compound & space group & case & theory & remark & result & lab value \\
\hline
Ba$_3$SSe$_2$ & Immm & - & PET-OMat-S (machine-learned potential) & - & heat of formation -2.1 eV/atom & - \\
In$_2$Ga$_2$Te$_5$S & Cm & - & r²SCAN+rVV10 & - & volume per atom 31 Å^3/atom & - \\
NiAg$_7$ & Fm-3m & - & HISS & doubtful: a missing or small moment may come from starting with too little spin, or none & near-Fermi-level density of states (DOS, window half-width ≈ 0.2 eV) 0.231 states/eV per atom & - \\
Pb$_2$NH & P-3m1 & - & PBEsol & - & volume per atom 17 Å^3/atom & - \\
YVO4 & P4/nbm & - & WC & - & calculated minimum direct band gap 2.282 eV & YVO4 (I41/amd): optical gap 3.7 eV (powder, 295 K, inflection point of the photoluminescence excitation edge) \\
Al$_7$P$_2$As$_2$Sb$_3$ & I-4m2 & - & HSE06 & - & conduction-band effective mass 0.25 m₀ & - \\
LuScO$_3$ & P2$_1$/m & - & r²SCAN+rVV10 & - & directionally averaged hole effective mass (harmonic mean) 1.054 m₀ & - \\
La$_3$Y & Pm-3m & - & LDA & - & v$_t$ (polycrystal) 1.778 km s⁻¹; Debye temperature from elastic constants 185.4 K & La0.75Y0.25 (alloy, dhcp, P63/mmc): Debye temperature 170 K \\
BaHgAsH & P4/nmm & - & PBEsol & - & volume per atom 22 Å^3/atom & - \\
AgCuAl$_2$Te$_4$ & I-4 & - & r2SCAN & - & calculated band gap 1.6 eV & - \\
CrPt$_4$ & I4/m & - & HSEsol & not the ground state & magnetic moment 0.6 μB/atom & - \\
IF$_3$ & Cmc2$_1$ & at 1 gigapascals & rVV10 & without LO-TO splitting & highest Γ-point phonon frequency 545 1/cm & - \\
Cd$_2$SnO$_4$ & Pbam & +1.5% [001] uniaxial strain & GW (G₀W₀@HSE06) & - & calculated band gap 2.1 eV & - \\
ScCuS$_2$ & P-42$_1$m & - & r2SCAN & - & volume per atom 18 Å^3/atom & ScCuS2 (P3m1): volume 18.40 Å³/atom (diffraction) \\
Li$_2$AlIrO$_4$ & P2/m & biaxially strained by +2% in the (100) plane & r2SCAN & - & volume per atom 9 Å^3/atom & - \\
Sc$_3$InAlN$_5$ & I4mm & - & PET-MAD-S 1.6 (machine-learned potential) & - & volume per atom 11 Å^3/atom & - \\
orthorhombic PbFeAg2S4 & #42 & - & vdW-DF-C09 & - & magnetic moment 0.0 μB/atom & - \\
NaAgAl$_2$S$_2$Te$_2$ & C2 & - & PBEsol & without LO-TO splitting & highest Γ-point phonon frequency 424 1/cm & - \\
TiSn$_2$O$_6$ & P-31m & - & HSE06 & - & calculated band gap 4.0 eV & - \\
MgGeN$_2$ & R-3m & -0.5% [11-20] uniaxial strain & r2SCAN & - & calculated minimum direct band gap 3.463 eV & MgGeN2 (Pna21): band gap 4.28 eV (film, optical transmittance) \\
Fe$_4$BiAs & Imma & - & HSE06 & - & magnetic moment 2.0 μB/atom & - \\
GaAl3As3Sb & R3m & - & DD-RSH-CAM & - & calculated band gap 1.3 eV & - \\
Sn$_2$PbSi & P3m1 & - & LDA & doubtful: it includes the strain energy of another functional's geometry & heat of formation 0.2 eV/atom & - \\
greenockite (CdS) & - & - & AM05 & - & calculated band gap 1.2 eV & band gap 2.4 eV (bulk) \\
stannite-type Cu$_2$ZnSiTe$_4$ & - & at 1.5 gigapascals & PET-OMat-S (machine-learned potential) & without LO-TO splitting & highest Γ-point phonon frequency 352 1/cm & - \\
CuAlSnS4 & I-4 & - & HSE06 & without LO-TO splitting & highest Γ-point phonon frequency 432 1/cm & - \\
Hf2AlSi2 & Immm & -1.6% biaxial strain in the (010) plane & r²SCAN+SOC & - & volume per atom 16 Å^3/atom & - \\
Mg$_2$YPd$_2$ & I4/mmm & - & PBEsol & - & calculated band gap 0.0 eV & - \\
FrRbAg$_2$Te$_2$ & P-3m1 & at 4.5 gigapascals & HISS & - & lowest q = 0 optical phonon frequency ν$_{opt}$ (minus sign if imaginary) 49.73 1/cm & - \\
B$_4$NAs$_3$ & Amm2 & - & SevenNet-0 (machine-learned potential) & without LO-TO splitting & highest Γ-point phonon frequency 776 1/cm & - \\
Y2AsSe & Pmmn & - & PET-OMAD-S (machine-learned potential) & - & isotropic shear modulus μ (Hill approximation) 42.49 GPa; Young's modulus (Voigt–Reuss–Hill average) 108.4 GPa; ν$_H$ 0.276; polycrystalline longitudinal sound velocity 4.822 km s⁻¹; v$_t$ (polycrystal) 2.682 km s⁻¹; Debye temperature from elastic constants 311.3 K & - \\
Hf$_{10}$PbSi & C2/m & - & PBEsol & - & heat of formation -0.1 eV/atom & - \\